DFT results

Hf6CN5 (P-3m1) / GGA-PBE / lattice parameter a 3.226 Å / lattice parameter c 15.73 Å
manganese iron silicide Mn₃Fe₃Si₂ (R3m) / GGA-PBE (remark: doubtful) / lattice parameter a 3.958 Å / lattice parameter c 19.45 Å
Ga₂SeTe (P3m1) / PBE+D3(BJ) / lattice parameter a 3.938 Å / lattice parameter c 32.43 Å
CaMgZn4As4 (P2/m), Lu substituting for Ca, 1 in 4 / GGA-PBEsol / lattice parameter a 6.711 Å / b 4.074 Å / lattice parameter c 7.114 Å / mean dopant–neighbour distance over the 6 closest atoms 2.873 Å / per-atom volume change ΔV/V0 -0.530 %
L12-ordered Fe₃Pt / GGA-PBEsol / lattice parameter a 3.689 Å / ρ_calc 11.99 g/cc / average nearest-neighbor distance ⟨dNN⟩ 2.609 Å / closest atom–atom distance 2.609 Å [measured: a = 3.727 Å (Cu3Au type (L1_2))]
niobium molybdenum nitride NbMoN₂ (P6₃/mmc), point defect O_N, 1 in 16 / GGA-PBE / lattice parameter a 2.889 Å / lattice parameter c 11.62 Å / mean dopant–neighbour distance over the 6 closest atoms 2.251 Å / per-atom volume change ΔV/V0 0.295 %
TaW intermetallic (C2/m) / GGA-PBEsol / lattice parameter a 10.17 Å / b 3.198 Å / lattice parameter c 6.462 Å / ρ_calc 18.29 g/cc / average nearest-neighbor distance ⟨dNN⟩ 2.753 Å / interaxial angle β in the conventional cell 109.1 °
TiCrC2 (R-3m) / GGA-PBEsol / lattice parameter a 2.933 Å / lattice parameter c 14.44 Å
defect chalcopyrite CdAl2Te4 (I-4) / GGA-PBE / lattice parameter a 6.288 Å / lattice parameter c 11.95 Å [measured: a = 6.011, c = 12.21 Å (defect chalcopyrite, 298 K, structure uncertain)]
CInTi₂ MAX phase / r²SCAN / lattice parameter a 3.135 Å / lattice parameter c 14.14 Å [measured: a = 3.133, c = 14.1 Å (211 MAX phase, hexagonal, powder, 300 K, synchrotron XRD)]
vanadium tungsten chromium nitride VWCrN₃ (P3m1), point defect C_N (next to 3 Cr and 3 W), 16.7% C / r²SCAN / lattice parameter a 2.792 Å / lattice parameter c 8.043 Å / mean dopant–neighbour distance over the 6 closest atoms 2.103 Å / per-atom volume change ΔV/V0 0.214 %
lithium tantalum niobium oxide Li₂TaNbO₆ (R3), point defect Mg_Li (site 1 of 2), 1 in 8 / GGA-PBE / lattice parameter a 5.202 Å / lattice parameter c 13.98 Å / mean dopant–neighbour distance over the 6 closest atoms 2.128 Å / per-atom volume change ΔV/V0 0.629 %
CHfN₂Nb₂ (Immm) / GGA-PBEsol / lattice parameter a 3.145 Å / b 4.465 Å / lattice parameter c 9.407 Å / ρ_calc 10.16 g/cc / average nearest-neighbor distance ⟨dNN⟩ 2.197 Å / closest atom–atom distance 2.174 Å
AlBNP (P3m1), Pb substituting for Al, 1 in 9 / PBE+D3(BJ) / lattice parameter a 3.190 Å / lattice parameter c 6.425 Å / mean dopant–neighbour distance over the 3 closest atoms 2.070 Å / per-atom volume change ΔV/V0 1.143 %
TiTaNi2Al4 (Pmm2) / GGA-PBEsol / lattice parameter a 2.881 Å / b 4.363 Å / lattice parameter c 9.067 Å / ρ_calc 6.616 g/cc / average nearest-neighbor distance ⟨dNN⟩ 2.546 Å / average distance between Ta and its 14 nearest neighbours 2.805 Å
GeO₈Zr₃ (I4̄2m) / GGA-PBEsol / lattice parameter a 4.994 Å / lattice parameter c 10.41 Å [measured: a = 5.005, c = 10.452 Å (diffraction)]
cubic hafnium(IV) nitride / r²SCAN / lattice parameter a 6.684 Å [measured: a = 6.701 Å (powder X-ray diffraction)]
BaS2 (Cmcm) / GGA-PBEsol / lattice parameter a 5.283 Å / b 11.53 Å / lattice parameter c 5.980 Å / ρ_calc 3.672 g/cc / average nearest-neighbor distance ⟨dNN⟩ 2.475 Å / closest atom–atom distance 2.127 Å [measured: BaS2 (YbS2 type, C2/c): density 3.84 g/cm³ (single crystal, X-ray density, X-ray diffraction)]
Cd₂SeTe (R3m), point defect Hg_Cd (next to 1 Se and 3 Te), 1 in 14 / r²SCAN / lattice parameter a 4.491 Å / lattice parameter c 22.01 Å / mean dopant–neighbour distance over the 4 closest atoms 2.776 Å / per-atom volume change ΔV/V0 0.116 %
Al₃As₄Ga₂Sb (Cm), point defect Zn_Ga (site 1 of 2), 1 in 6 / GGA-PBE / lattice parameter a 7.124 Å / b 4.114 Å / lattice parameter c 17.13 Å / mean dopant–neighbour distance over the 4 closest atoms 2.488 Å / per-atom volume change ΔV/V0 -0.423 %
rubidium chloride (Cmmm), under -1.2% of biaxial strain in the (110) plane / GGA-PBEsol / lattice parameter a 5.432 Å / b 5.543 Å / lattice parameter c 3.841 Å
tetragonal SrTiO3 (I4/mcm) / GGA-PBE / lattice parameter a 5.557 Å / lattice parameter c 7.897 Å / ρ_calc 4.997 g/cc / average nearest-neighbor distance ⟨dNN⟩ 2.111 Å / closest atom–atom distance 1.973 Å [measured: a = 5.507, c = 7.796 Å (50 K); SrTiO3 (Pm-3m): density 5.123 g/cm³ (298 K)]
Co₃Al₄ intermetallic (Cm) / GGA-PBEsol / lattice parameter a 8.695 Å / b 2.700 Å / lattice parameter c 7.562 Å / ρ_calc 5.328 g/cc / average nearest-neighbor distance ⟨dNN⟩ 2.382 Å / interaxial angle β in the conventional cell 91.51 °
Mo₃Se₂Te₆W (Pmm2) / rev-vdW-DF2 / lattice parameter a 3.478 Å / b 13.89 Å / lattice parameter c 6.020 Å
Ta2NbSi6 (C222) / r²SCAN / lattice parameter a 4.786 Å / b 8.290 Å / lattice parameter c 6.562 Å / ρ_calc 7.951 g/cc / average nearest-neighbor distance ⟨dNN⟩ 2.568 Å / closest atom–atom distance 2.550 Å
titanium platinum silicide TiPtSi (Pnma), point defect As_Si, 25% As / r²SCAN / lattice parameter a 6.386 Å / b 3.819 Å / lattice parameter c 7.401 Å / mean dopant–neighbour distance over the 9 closest atoms 2.639 Å / per-atom volume change ΔV/V0 1.800 %
Mo₂S₄Se₂W (P3m1) / rev-vdW-DF2 / lattice parameter a 3.215 Å / lattice parameter c 18.81 Å
scandium indium nitride Sc₃InN₄ (I4/mmm), point defect Al_In, 1 in 4 / GGA-PBE / lattice parameter a 4.532 Å / lattice parameter c 9.083 Å / mean dopant–neighbour distance over the 6 closest atoms 2.175 Å / per-atom volume change ΔV/V0 -2.269 %
AsNbPTa (Pc) / r²SCAN / lattice parameter a 4.791 Å / b 4.798 Å / lattice parameter c 6.278 Å
AsGaInP (P3m1), point defect Zn_In, 1 in 9 / GGA-PBEsol / lattice parameter a 4.046 Å / lattice parameter c 6.669 Å / mean dopant–neighbour distance over the 4 closest atoms 2.381 Å / per-atom volume change ΔV/V0 -1.557 %
InGaAl2O6 (Cm) / GGA-PBEsol / lattice parameter a 12.44 Å / b 3.086 Å / lattice parameter c 5.843 Å
Al2B12CN13 (P1), close pair / rVV10 / lattice parameter a 8.546 Å / b 8.605 Å / lattice parameter c 8.513 Å / minimum distance between the two carbon atoms 2.237 Å